According to r2SCAN+SOC, the (10-10) Ru5Ir surface in No. 189 (4.0 Å thick film) has a workfunction of 4.38 eV.
According to hybrid DFT (HSE06), the (100) AlB2N2P surface in No. 119 (4.5 Å thick film) (remark: doubtful) has a workfunction of 4.86 eV.
According to DFT-LDA, the (110) surface of RhAuCuZn in F-43m (10.6 Å film) has a workfunction of 5.19 eV.
At the DFT (r2SCAN) level, a thin film exposing the (100) face of VPd2 (thickness ≈ 12 Å, Ni substituted for the outermost Pd) shows a workfunction of 4.41 eV.
At the DFT (PBEsol) level, the (110) Ti2WAl surface in No. 123 (6.8 Å thick film) shows a workfunction of 4.64 eV.
According to vdW-DF2, the (100) BaIrPdIn2 surface in No. 129 (7.0 Å thick film) has a workfunction of 3.98 eV.
According to hybrid DFT (HSE06), the (110) Ti4Ga5Sn surface in No. 83 (13.4 Å thick film) has a workfunction of 3.57 eV.
According to r2SCAN+SOC, the (010) ZrTiPt2Si2 surface in No. 26 (14.9 Å thick film) has a workfunction of 3.87 eV.
At the hybrid DFT (HSE06) level, the (11-20) HfTiNbN3 surface in No. 156 (6.2 Å thick film) shows a workfunction of 3.15 eV.
At the hybrid DFT (HSE06) level, As_Te in a sheet of WSTe (sublattice concentration 1/12) (remark: doubtful) shows a workfunction of 5.25 eV.
At the BEEF-vdW level, the (001) surface of LaIrO4 in P21/c (7.4 Å film) shows a workfunction of 4.73 eV.
At the hybrid DFT (HSE06) level, the (110) Ta2CN surface in No. 36 (4.1 Å thick film) shows a workfunction of 2.94 eV.
At the hybrid DFT (HSE06) level, the (100) Ru2Ir3Co2 surface in No. 12 (4.3 Å thick film) (remark: doubtful: the run may have ended in a false, metastable or unconverged electronic or spin state) shows a workfunction of 4.47 eV.
At the r2SCAN+SOC level, the (001) Y2HfP3 surface in No. 139 (16.3 Å thick film) shows a workfunction of 2.97 eV.
According to AM05, the (010) LaPdCuSn2 surface in No. 11 (13.4 Å thick film) has a workfunction of 3.72 eV.
At the HSE03 level, the (110) surface of NbP2 in C2/m (9.0 Å film) shows a workfunction of 5.09 eV.
According to DFT (PBEsol), the (11-20) Sr6Rh2Ag surface in No. 162 (7.4 Å thick film) has a workfunction of 2.56 eV.
At the r2SCAN+rVV10 level, the (100) Cu3SbTe4 surface in No. 121 (15.1 Å thick film) shows a workfunction of 5.10 eV.
At the HISS level, the (010) HfAu5 surface in No. 65 (6.0 Å thick film) shows a workfunction of 5.05 eV.
According to DFT (PBEsol), the (11-20) surface of MnHgTe2 in R-3m (5.7 Å film) has a workfunction of 4.79 eV.
According to r2SCAN+D3(BJ)+SOC, the (11-20) surface of SnGe3C2 in P3m1 (7.2 Å film) has a workfunction of 4.75 eV.
At the BLYP level, a thin film exposing the (100) face of Y2AuSi2 (slab thickness of about 10 Å, indexed in the ordered cell, Y atoms nearest the surface replaced with La) shows a workfunction of 1.80 eV.
At the r2SCAN+rVV10 level, a sheet of 1T'-WTe2 in P21/m (4 layers) shows a workfunction of 4.66 eV. As measured, WTe2 (Pmn21) has a work function of 4.9 eV ((001) face, laser ARPES).
According to optPBE-vdW, the (10-11) Ir3Sn4 surface in No. 166 (7.1 Å thick film) has a workfunction of 4.49 eV.
According to DFT (PBEsol), a thin film exposing the (100) face of SrCa2Zn2 (slab thickness of about 9 Å, indexed in the ordered cell, Ca atoms nearest the surface replaced with Ba) has a workfunction of 2.52 eV.
At the hybrid DFT (HSE06) level, the (110) surface of Y3Cu in P4/mmm (7.3 Å film) shows a workfunction of 2.87 eV.
At the hybrid DFT (HSE06) level, the (110) ScRu2Bi surface in No. 225 (6.8 Å thick film) shows a workfunction of 3.95 eV.
According to N12-SX, the (100) Y2Pd2Au surface in No. 127 (3.7 Å thick film) (remark: doubtful) has a workfunction of 3.54 eV.
At the MVS level, a thin film exposing the (0001) face of CoNi2 (approximately 12 Å thick, {111} in cubic notation) shows a workfunction of 4.88 eV.
At the rev-vdW-DF2 level, a (100) film of Ag4In5 (about 10 Å thick, with Au for the outermost In) (remark: doubtful: the cells may differ in a second way, such as a distortion that only some of them made, so their differences needn't come from the stated change) shows a workfunction of 4.43 eV.
According to r2SCAN+SOC, the (0001) TiIr3 surface in No. 194 (8.8 Å thick film) has a workfunction of 4.99 eV.
At the hybrid DFT (HSE06) level, the (001) rocksalt ThN surface (7.7 Å thick film) shows a workfunction of 2.13 eV. As measured, ThN (Fm-3m) has a work function of 3.1 eV.